RuWNb2O8 in Pmmm, orthorhombic by MACE-MPA-0 (machine-learned potential) (remark: doubtful: it relaxed to a cell whose proportions differ from the given one's by over 8%) => average volume per atom 12.0 Å³ per atom
RuIr in R-3m by LAK => average volume per atom 14.3 Å³ per atom
InAsO4 in P3121 by MACE-MPA-0 (machine-learned potential) => average volume per atom 17.3 Å³ per atom
HfSi4CGe4 in R3m by PBEsol => average volume per atom 18.8 Å³ per atom
Nb2Ta2CN3 in C2/m, monoclinic by PBE => average volume per atom 10.8 Å³ per atom
calcium disilicide (CaSi2) in P4_132, cubic by r²SCAN => average volume per atom 21.4 Å³ per atom; vs measured: CaSi2 (P-3m1): volume 22.25 Å³/atom (diffraction)
Al3MoTi4 in Cm, monoclinic by PBEsol => average volume per atom 15.8 Å³ per atom
ordered W0.5Mo1.5N in Pmm2, orthorhombic by LDA => average volume per atom 11.7 Å³ per atom
GeSiO4 in P63, -1% biaxial strain in the (0001) plane by PBE => average volume per atom 16.7 Å³ per atom
Al3Ru in P-6m2, hexagonal by PBEsol => average volume per atom 15.1 Å³ per atom
Al3Ga2YN6 in Cm, monoclinic by PET-OMat-S (machine-learned potential) => average volume per atom 12.2 Å³ per atom
Hg3STe2 in P3m1, trigonal, under uniaxial strain of +0.75% in the [0001] direction by Stillinger-Weber (force field) => average volume per atom 30.6 Å³ per atom
ordered Mg0.5Zn0.5O in P3m1, trigonal, under an applied pressure of 15 GPa by PBE => average volume per atom 11.1 Å³ per atom
ZnMnBe4 in F-43m, cubic by PET-OMat-S (machine-learned potential) => average volume per atom 9.6 Å³ per atom
Li4PH in I4_1/a, tetragonal by PBE => average volume per atom 14.2 Å³ per atom
Ga5P2AsSb2 in Cm, monoclinic by PBEsol => average volume per atom 23.7 Å³ per atom